Computed values

Formula  Space group  System  Functional  Remark  Result  experiment
tetragonal LiRhIn4  I4/mcm, tetragonal  -  r²SCAN+rVV10  -  total magnetic moment per atom 0.0 μB per atom  -
tetragonal Hf3Si2  P4/mbm, tetragonal  dilute V impurity  r2SCAN  -  solution energy of V -0.15 eV; enthalpy of dissolution per V atom at saturation 0.49 eV; lattice volume change per dissolved vanadium atom -6.8 Å3; E_bind(V–vac) 0.22 eV  -
tetragonal Zn2TiO4  I-42d, tetragonal  -  r2SCAN  -  K0 127 GPa  Zn2TiO4 (alloy, Fd-3m): bulk modulus = 162 GPa (synchrotron XRD in a diamond-anvil cell)
ZnSe2  P-421m  -  r2SCAN  -  G-modulus 15 GPa; elastic modulus (E) 35 GPa  -
B16Se15S  Cm  -  a fit to the RPA's screening (on r²SCAN's bands)  -  inverse screening radius 1.29 Å⁻¹  -
Sr3Al2O6  R3  -  HSE06  -  calculated band gap Eg 5.1 eV  Sr3Al2O6 (Pa-3): band gap = 6.3 eV
Mo6Co7 mu phase  -  -  r2SCAN  -  cell volume per atom 13 Å³ per atom  volume = 12.90 Å³/atom (diffraction)
tetragonal Zr4RuTe4  I4/m, tetragonal  spin-restricted  r2SCAN  -  mass density 7.31 g/cm3; E_coh per atom 5.08 eV atom⁻¹; DOS(EF) 0.728 per eV per atom  -
orthorhombic BaIrAs2  Cmcm, orthorhombic  (010) face  RPBE  -  H adsorption energy (RPBE) -0.51 eV; RPBE adsorption energy of OH -0.55 eV; difference in adsorption energy (H minus OH) calculated with the RPBE functional 0.04 eV  -
monoclinic FeIn31Te16S32  Cm, monoclinic  -  r²SCAN+rVV10  -  mass density 4.51 g/cm3; E_compound − E_competing phases 43 meV atom⁻¹; E_coh per atom 3.42 eV atom⁻¹  -
triclinic LuMoO4  P-1, triclinic  spin-restricted  r2SCAN  -  calculated band gap Eg 1.0 eV  -
KTbSe4  P4/nbm  (001) surface  HSE06, as a correction to r²SCAN+rVV10  4f levels left out  HSE06 ionisation potential (IP) 1.55 eV; HSE06 electron affinity 0.32 eV  -
monoclinic LiMoO3  Cc, monoclinic  -  r²SCAN+U  the magnetic order is undecided  maximum on-site magnetic moment 0.49 μB; μ_0M_s 0.00 T; ferromagnetic stabilization energy relative to the lowest competing magnetic order 0.0 meV per magnetic atom  -
GaZr4N3  P63/mmc  -  PBEsol  -  cell volume per atom 14 Å³ per atom  -
orthorhombic Sc4NiTe  Pnma, orthorhombic  -  r²SCAN+rVV10  -  mass density 4.86 g/cm3; E_compound − E_competing phases 13 meV atom⁻¹; E_coh per atom 4.68 eV atom⁻¹; DOS(EF) 0.88 per eV per atom  -
Th2Tl  I4/mcm  -  PBEsol  -  cell volume per atom 30 Å³ per atom  -
Ga4SiC4  P63mc  -  r2SCAN  -  mass density 5.50 g/cm3; E_compound − E_competing phases 426 meV atom⁻¹; E_coh per atom 4.80 eV atom⁻¹  -
ordered inverse spinel MgIn2O4  P4122, tetragonal  -  r2SCAN  -  mass density 6.04 g/cm3; E_compound − E_competing phases 27 meV atom⁻¹; E_coh per atom 4.69 eV atom⁻¹  -
YIn2Sn  P4/mmm  (111) surface  r2SCAN  on (111), next to In, Sn and Y  activation barrier Ea for dissociative adsorption of H2(g) calculated with the r2SCAN functional 0.73 eV; r2SCAN E_act for H2_ads dissociation 0.96 eV; r2SCAN TS energy for H2 dissociation relative to the gas-phase molecule and clean surface 0.73 eV; final-state energy for H2 dissociation onto adjacent sites (r2SCAN) 0.58 eV  -
orthorhombic BaLu2O4  Pnma, orthorhombic  -  the study of doping limits (r²SCAN, against HSE06's band edges)  -  depth of the n-type pinning level below the bottom of the conduction band 0.18 eV; p-type doping limit relative to the valence band maximum 0.53 eV  -
orthorhombic LiMnVO4  Cmcm, orthorhombic  -  HSE06 (on a learned potential's structures, which DFT didn't relax again where its forces were small, with any size correction from that potential's own relaxations, and in HSE06's lattice)  -  lowest barrier to long-range interstitial H migration with the HSE06 hybrid functional 0.634 eV  -
ZrNb  P4/nmm  (001) surface  RPBE  -  H adsorption energy (RPBE) -0.528 eV  -
rhombohedral Sr4CoO6  R-3c, rhombohedral  -  r²SCAN+rVV10  -  G-modulus 63 GPa; elastic modulus (E) 158 GPa  -
scheelite-type ErVO4  -  -  r²SCAN+rVV10  -  cell volume per atom 11 Å³ per atom  ErVO4 (I41/amd): volume = 13.17 Å³/atom (diffraction)